Computed values

formula; space group; system; method; remark; result; measured
CoPt₃Ni₂Si₃; No. 44; +1.5% [001] uniaxial strain, lateral dimensions fixed; HSE06; -; calculated band gap 0.0 eV; -
C₆H₂Br₂N₂O; No. 19; -; BLYP+D3(BJ); -; calculated band gap 1.9 eV; -
SrMg₄O₅; No. 12; +4.5% equibiaxial strain in (001); r²SCAN; doubtful; strain energy per atom 27.30 meV/atom; -
LaYO3; P-6m2; +1.6% biaxial strain in the (0001) plane, other dimensions held; MACE-MPA-0+D3(BJ) (machine-learned potential); -; "strain energy per atom 7.493 meV/atom; mean biaxial stress (tension positive) 3.529 GPa"; -
TiTa₄Cr₅; No. 123; -; PET-OMat-S (machine-learned potential); -; bulk modulus B0 185 GPa; -
Hf₂TiSiC₄; No. 156; 30% unlike-species pairs, P3m1 ordering; HSE06; -; calculated band gap 1.2 eV; -
TiOsFeAl; No. 216; +1.2% equibiaxial strain in (001); LDA; -; "μ_orb of the most magnetic element 0.058 Bohr magnetons; strain energy per atom 3.980 meV/atom; mean biaxial stress (tension positive) 4.200 GPa"; -
C₄₀H₂₄S₂; No. 2; -; rVV10; -; electron effective mass m* 0.89 m_e; -
GePb10C3; R3m; -; SOGGA; doubtful: it includes the strain energy of another functional's geometry; heat of formation 0.9 eV atom⁻¹; -
Sc₅PdSi₄; No. 123; -; PBEsol; "doubtful: the cell's symmetry or starting geometry may have kept it from a lower structure; without LO-TO splitting"; highest optical phonon frequency at Γ 280 cm⁻¹; -
CoPt3; Cmmm; -; HISS; -; net spin moment 0.9 μ_B/atom; Co0.25Pt0.75 (Pm-3m): saturation moment per atom 0.61 μB
La₄SbTe₃; No. 65; -; r²SCAN; -; average volume per atom 35 Å³ per atom; -